Crystal & Space group & Case & Functional & Remark & Result & experimental value \\
\hline
GeSiC2 & P3m1 & +2.4% biaxial strain in the (11-20) plane & GGA-PBEsol & - & out-of-plane strain normal to (11-20) -0.691 % & - \\
Ag3Cu2AuSn2 & R3m & - & GGA-PBEsol & - & ρ_calc 10.81 g/cc; mean nearest-neighbour (NN) spacing 2.787 angstrom; lattice constant a 4.585 angstrom; unit-cell edge length c 22.41 angstrom; mean distance between the gold site and the 8 closest atoms 2.796 angstrom & - \\
cubic BaFeO3 & Pm-3m, #221 & - & r²SCAN & - & calculated E_gap 0.00 eV & - \\
SnZnTe2 & - & sheet, +3% biaxial strain in its plane & GGA-PBE & doubtful & ionization potential 5.65 eV & - \\
AlN5Sc3Y & R3m, #160 & - & HSEsol & - & calculated E_gap 1.01 eV & - \\
AlAs3Ga2 & P3m1, #156 & - & PBE0@PBE & - & calculated minimum direct band gap 2.176 eV & - \\
Cd2SSe & P3m1, #156 & - & GGA-PBE & - & lowest ω_opt(Γ) (< 0 if imaginary) 37.96 cm⁻¹ & - \\
GaTaTe4 & P2/m & - & LDA & - & DOS near E_F (about ±0.4 eV) 0.529 states/eV per atom & - \\
NbMoO5 & Amm2 & - & GGA-PBE & - & magnetic moment per atom 0.09 μ_B/atom & - \\
GdGe2Ru2 & I4/mmm, #139 & biaxially strained by +1% in the (001) plane, cell otherwise fixed & r2SCAN+rVV10 & - & magnetic moment per atom 1.44 μ_B/atom & unstrained GdGe2Ru2 (I4/mmm): saturation moment per atom 1.4 μB (in a saturating field, 2 K, vibrating-sample magnetometry) \\
CdHg3STe3 & Pmm2, #25 & uniaxial strain ∥ [100]: +1.5% & PET-OMAD-S (machine-learned potential) & - & mean atomic volume 32.1 Å3/atom & - \\
Ag & Cmcm & - & SevenNet-l3i5 (machine-learned potential) & - & E − E_fcc 103.1 meV per atom & - \\
GaSbTe3 & Immm, #71 & under an applied pressure of 4 GPa & MACE-MPA-0 (machine-learned potential) & - & mean atomic volume 27.9 Å3/atom & - \\
cubic sodium selenoantimonate & - & - & HSE06@PBE & - & calculated minimum direct band gap 1.997 eV & - \\
Ga3InSe4 & P3m1, #156 & - & r2SCAN+D4 & - & calculated minimum direct band gap 1.174 eV & - \\
Ge6Si5Sn & Cm, #8 & - & GFN1-xTB (tight binding) & - & mean atomic volume 23.8 Å3/atom & - \\